At the DFT-r2SCAN level, Hf3Ti4C2N5 (space group R3m) shows a N(E) within ~0.4 eV of E_F of 0.327 states/eV per atom.
At the GAM level, the (100) facet of KAuCl2 (space group C2/m) (d_slab = 4.1 Å) shows a calculated bandgap of 3.81 eV.
According to TASK, Ag replacing Cd (Ag_Cd) in ordered Cd0.25Zn0.75O (space group Pmn2_1) (1 out of 4) has a calculated largest spacing between adjacent energy levels near the Fermi level of 1.387 eV and a calculated HOMO-LUMO gap of 0.000 eV. In the lab, Cd0.25Zn0.75O (alloy, P63mc) shows a band gap of 2.46 eV (film, near-band-edge luminescence).
According to PBEsol+DMFT, Co replacing Ga (Co_Ga) (4-fold site) in Ca2Ga2O5 (space group Ima2) (12.5% Co-doped) has a maximum PM-phase persistent d-shell moment of 3.686 μ_B and a largest instantaneous d-shell magnetic moment of 3.723 μ_B.
At the HISS level, a neutral vacant Pt site (Va_Pt) (site 1 of 5) in Mg3Pt12Ag (space group P4/mmm) (simulation box of 32 atoms) shows a N(E) within ~0.4 eV of E_F of 0.570 states/eV per atom.
According to HISS, the (001) facet of Nb2Sn (space group I4/mmm) (d_slab = 18.1 Å) has an E_vac − E_F of 3.72 eV.
According to DFT-PBEsol, a (100) slab of SmCoGe (approx. thickness 11 Å, Si instead of the outermost Ge) (remark: doubtful) has a ⟨d_NN⟩ of 2.450 angstrom, a thickness t measured between outermost atomic centres of 9.803 angstrom and a minimum distance d_min from a substitution site to any atom in the rest of the slab of 2.320 angstrom.
At the DFT-PBEsol level, the neutral Li interstitial (Li_i) in ordered Sc0.5In0.5N (space group C2/c) (32-atom cell, chemical potentials of the pure elements) shows a defect formation energy of 2.95 eV.
According to r2SCAN+rVV10, Bi replacing Ti (Bi_Ti) in TiMnTe4 (space group P-3m1) (1 out of 4) has a lattice parameter along the a axis of 3.979 angstrom, a lattice constant c of 12.28 angstrom, an average nearest-neighbor distance at the 6-coordinate dopant site of 3.003 angstrom and a change in cell volume per atom of 3.567 %.
At the r2SCAN+rVV10 level, Ag replacing Pd (Ag_Pd) in L12 TiPd3 (1 out of 24) (remark: doubtful) shows a N(E) within ~0.4 eV of E_F of 1.010 states/eV per atom.
At the DFT-r2SCAN level, the (101) facet of Ba3Cu2O6 (space group I4/mmm) (d_slab = 3.8 Å) shows a calculated bandgap of 0.00 eV.
At the DFT-r2SCAN level, a neutral vacant O site (Va_O) (next to 5 Mg and 1 V) in Mg6VZnO8 (space group P4/mmm) (simulation box of 32 atoms) shows a net magnetic moment of the simulation cell (spin only) of 6 μ_B and a maximum spin magnetic moment on a single atom of 2.361 μ_B.
At the N12 level, C substituting for N (next to 3 Mo and 3 W) in WMo2CrN4 (space group P-6m2) (1 in 16) shows a N(E) within ~0.4 eV of E_F of 0.552 states/eV per atom.
According to ωB97X, CuAg3Cd2Ge2Te8 (space group C2) (remark: doubtful: it includes the strain energy of another functional's geometry) has an E_mix (ref. Cu2CdGeTe4 and Ag2CdGeTe4, both I-42m) of 3.611 meV per atom.
According to DFT (LDA), a neutral Al-on-Ti antisite defect (Al_Ti) (14-fold site) in Ti6Al2P (space group P-62m) (54-atom cell, chemical potentials of the pure elements) (remark: doubtful: it includes the strain energy of another functional's geometry) has a defect formation energy of 0.24 eV.
According to PET-OMat-S (machine-learned potential), Ta substituting for Y in Mg3Y3Ir2Zn (space group P31m) (1 in 9) has a substitution energy of 1.63 eV.
At the GW (G0W0 from PBE) level, a neutral vacant Se site (Va_Se) (next to 1 Cd and 3 Mg) in Mg2Cd2Se3Te (space group Cm) (simulation box of 32 atoms) shows a calculated largest spacing between adjacent energy levels near the Fermi level of 2.502 eV and a calculated HOMO-LUMO gap of 2.502 eV.
According to DFT-r2SCAN, rubidium bromide (RbBr) (space group R3m) has a mean atomic volume of 41.5 Å3/atom. Experiment gives RbBr (Fm-3m) a volume of 40.65 Å³/atom (diffraction).
According to PET-OMAD-S (machine-learned potential), a neutral Sn-on-Si antisite defect (Sn_Si) (next to 3 Si and 1 Sn) in ordered Si2.5Sn1.5C (space group Cm) (30-atom cell, chemical potentials of the pure elements) has a defect formation energy of 0.39 eV.
At the DFT-PBEsol level, YAgSSe (space group P21) shows a polycrystalline shear wave velocity of 2.304 km s⁻¹ and an elastic Debye temperature θ_D of 272.4 K.
According to r2SCAN+D3(BJ), VMo2TaS8 (space group Pmm2) has a lattice parameter along the a axis of 3.213 angstrom, a b of 12.11 angstrom and a lattice constant c of 5.575 angstrom.
According to PET-MAD-S 1.6 (machine-learned potential), CsScCdBr6 (space group P312) has a lowest optical-branch frequency at the BZ center (negative for an imaginary mode) of 32.76 1/cm.
According to DFT-HSE06, a neutral Rb interstitial in Rb3NbSe3Te (space group R3m) (32-atom cell) has a calculated largest spacing between adjacent energy levels near the Fermi level of 2.007 eV, a net magnetic moment of the simulation cell (spin only) of 1 μ_B and a maximum spin magnetic moment on a single atom of 0.403 μ_B.
According to DFT-r2SCAN, a neutral Sc-on-Ga antisite in ScGaAlN3 (space group P63mc) (36-atom cell, from the pure elements) has a defect formation energy of -2.54 eV.